Computed values

r2SCAN+D3(BJ)-ATM gives a P dopant on an O site (PO) (site 3 of 3) in dicalcium aluminate in Ima2 (substitution level 1/20) a substitution energy E$_{sub}$ of 7.50 eV. DFT (PBEsol) gives Mn2B in Fddd an atomic volume of 8.5 A^3/atom. Experiment gives Mn2B (I4/mcm) a volume of 9.29 Å³/atom (diffraction).